First-principles data

Q: What does PET-OMAD-S (machine-learned potential) give for Cd2Zn2SeTe3 in Fmm2, No. 42?
A: The volume is 29 Å³ per atom.

Q: What does r2SCAN+D4 give for C4N5S3 in P-1, No. 2 (-1% axial strain in the [010] direction)?
A: The volume is 13 Å³ per atom.
Measurements on unstrained C4N5S3 (P-1) find a volume of 14.26 Å³/atom (293 K, diffraction).